BiNbO4 (C2/c); r2SCAN+rVV10; average volume per atom 13.0 Å^3/atom; vs experiment: BiNbO4 (P-1): volume = 13.55 Å³/atom (diffraction)
AuNbSe4 (C2/m); r2SCAN+rVV10; average volume per atom 23.6 Å^3/atom
Si3As2Se3 (R-3m); r2SCAN+rVV10; average volume per atom 21.3 Å^3/atom
MgRu (C2); DFT (r2SCAN); average volume per atom 15.9 Å^3/atom
TiGeMoO6 (Pc); r2SCAN+U; average volume per atom 10.4 Å^3/atom
YV6S8 (P1); DFT (r2SCAN); average volume per atom 18.2 Å^3/atom
NiHf2O6 (P-1); r2SCAN+U; average volume per atom 11.9 Å^3/atom
FeF3 (ferric fluoride) (I4_1/amd); r2SCAN+U; average volume per atom 13.8 Å^3/atom; vs experiment: FeF3 (R-3c): volume = 12.98 Å³/atom (diffraction)